Computed values

| Compound | Space group | System | Theory | Result | measured |
|---|---|---|---|---|---|
| Ba₂PdH₄ | Pnma, no. 62 | - | DFT-r2SCAN | electronic dielectric permittivity εel (r2SCAN meta-GGA) 6.29 | - |
| GaAs | P31m | - | r²SCAN+rVV10 | G 41 GPa; elastic modulus 102 GPa | GaAs (F-43m): Young's modulus = 117 GPa; GaAs (zincblende, F-43m): shear modulus = 48.8 GPa (isotropic polycrystal average) |
| SrCd2As2 | P-3m1 | - | DFT-r2SCAN | D_calc 5.93 g/cm³; energy relative to competing phases -92 meV atom⁻¹; E_coh per atom 2.72 eV per atom | - |
| BaNi₃Co₂O₁₀ | Cmcm, no. 63 | - | r²SCAN+U+rVV10 | K0 92 GPa | - |
| WMo₂C₂O₂ | R3̄m, no. 166 | - | DFT-r2SCAN | G 55 GPa; elastic modulus 140 GPa | - |
| sodium ferrate (Na₂FeO₄) | Cmcm, no. 63 | (1 1 0) facet | r²SCAN+U+rVV10 | surface energy σ 0.46 J/m² | - |
| TiPd3 | I4/mmm | - | DFT-r2SCAN | V/N 14.8 Å^3/atom | TiPd3 (Pm-3m): volume = 13.94 Å³/atom (diffraction) |
| RbCu₂Br₃ | Pnma, no. 62 | - | r²SCAN+rVV10 | V/N 26.9 Å^3/atom | - |
| SbO(AsO₄) | P2₁2₁2₁, no. 19 | - | DFT-r2SCAN | G 46 GPa; elastic modulus 112 GPa | - |
| Ti₆InGa | P6̄m2, no. 187 | (202̄1) facet | DFT-PBEsol | surface energy σ 1.96 J/m² | - |
| orthorhombic yttrium fluoride | - | - | DFT-r2SCAN | elongation of the equilibrium crystal shape 1.1; Wulff shape flatness 1.09; fraction of the Wulff shape covered by the predominant {hkl} family 42 %; average surface energy of the equilibrium crystal shape 0.70 J/m²; 5 nm particle formation energy -4.416 eV per atom; sphericity Ψ of the equilibrium particle shape 0.90 | - |
| KTiO(OH)₃ | P2₁3, no. 198 | - | DFT-HSE06 | magnetic moment per atom 0.00 Bohr magnetons per atom | - |
| CdInAlSnN₄ | I4̄, no. 82 | - | DFT-r2SCAN | K0 154 GPa | - |
| MnNi₃Pt₄ | I4/mmm, no. 139 | - | DFT-r2SCAN | computed bandgap energy 0.00 eV | - |
| Ba₄CuScHf₂O₉Se | P4/nmm, no. 129 | - | DFT-r2SCAN | ΔHf -3.21 eV per atom | - |
| NbSeF₉ | R3, no. 146 | - | r²SCAN+rVV10 | D_calc 3.52 g/cm³; energy relative to competing phases -13 meV atom⁻¹; E_coh per atom 4.27 eV per atom | density = 3.15 g/cm³ (single crystal, X-ray density, X-ray diffraction) |
| Pt₂GaSi | P2₁/m, no. 11 | (0 0 1) facet | DFT-r2SCAN | WF 4.16 eV | - |
| HfMoN₃ | Cmcm, no. 63 | - | DFT-r2SCAN | magnetic moment per atom 0.00 Bohr magnetons per atom | - |
| Co8Al7 | I4/mmm | - | DFT-r2SCAN | K0 179 GPa | - |
| Th5Sn3 | P63/mcm | - | DFT-r2SCAN | K0 77 GPa | - |
| LiVO3 | P21/c | - | r²SCANh | ΔHf -2.54 eV per atom | - |
| Ba15GdMnSc15O40 | P1 | - | DFT-r2SCAN | G 52 GPa; elastic modulus 135 GPa | - |
| CsRb(SH)(SeH) | P2/c, no. 13 | - | r²SCAN+rVV10 | ΔHf -0.90 eV per atom | - |
| Sr10Sb2Te7 | Cmcm | - | r²SCAN+rVV10 | G 16 GPa; elastic modulus 41 GPa | - |
| Ca₃Al₂Ge₃O₁₂ garnet | - | - | DFT-r2SCAN | ΔHf -2.78 eV per atom | - |
| Mg₁₃TeS₁₂ | C2/m, no. 12 | (1 0 4̄) facet | DFT-r2SCAN | surface energy σ 0.48 J/m² | - |
| Nb5WOs2 | R-3m | - | DFT-r2SCAN | computed bandgap energy 0.00 eV | - |
| Mg₃Ta₃N₇ | R3, no. 146 | - | DFT-HSE06 | computed bandgap energy 2.67 eV | - |
| NASICON-type NaSn₂(PO₄)₃ | R3̄, no. 148 | - | r²SCAN+rVV10 | V/N 12.9 Å^3/atom | - |
| Ca₁₆BiSi₇O₃₁F | Cm, no. 8 | - | PBE0 | V/N 14.1 Å^3/atom | - |
| ZnAl₃GeN₅ | P2₁, no. 4 | (1 0 2̄) facet | DFT-r2SCAN | ionisation energy 5.57 eV | - |
| Cr₅O₁₂ | R3̄, no. 148 | - | r²SCAN+U | site magnetic moment (max.) 2.28 μB; magnetization 0.00 T; E(lowest non-FM order) − E(FM) -16 meV per magnetic atom | - |